Simulation summary

GW (G0W0 from PBE) predicts that ordered GeS₀.₂₅Te₀.₇₅ (Pm) (+4.5% biaxial strain in the (010) plane) (remark: doubtful: the cells may differ in a second way, such as a distortion that only some of them made, so their differences needn't come from the stated change) has a calculated lowest direct band-gap energy E_dir of 0.591 eV.
PBE predicts that HfTaC (P3m1) (on the lattice of TiTaC) has an average DOS within approximately ±0.2 eV of the Fermi level of 0.804 states/eV per atom and an average Fermi velocity of 3.314 10⁵ m/s.
PBE gives a sheet of WTe₂ (tungsten telluride) (+0.8% biaxial strain in its plane) a lowest q = 0 optical phonon frequency ν_opt (minus sign if imaginary) of 118.3 cm-1.
HSEsol predicts that LaYSc2O6 (P4/mmm) (on the lattice of LaYAl2O6) has a calculated band gap E_g of 3.8 eV.
rev-vdW-DF2 predicts that BiNbTe₄ (P2₁/m) (at 2 GPa) has a V/N of 30 Å^3/atom.
Experiment gives TiN (Fm-3m) a volume of 9.49 Å³/atom (diffraction). LDA gives rock-salt TiN (Fm-3m) a V/N of 9 Å^3/atom.
PBEsol gives AlB₅N₃As₃ (Cm) a heat of formation of -0.2 eV per atom.
PET-OMat-S (machine-learned potential) gives NbV₂In (Ama2) (+1.5% biaxial strain in the (001) plane) a V/N of 17 Å^3/atom.
SevenNet-l3i5 (machine-learned potential) predicts that Ba2ZrPbO6 (P4/mmm) (remark: without LO-TO splitting) has an ω_max(Γ) of 697 cm-1.
Experiment gives SrFe2P4O14 (P-1) a volume of 12.15 Å³/atom (298 K, diffraction). PBE+U predicts that SrFe₂P₄O₁₄ (P1̄) has a V/N of 13 Å^3/atom.
HSE06 gives MnO₂ (manganese dioxide) (Fm3̄m) a net spin moment of 1.0 Bohr magnetons per atom.
r2SCAN+D3(BJ)-ATM predicts that SrCaAsI (Pmm2) has a CBM effective mass of 0.32 m_e.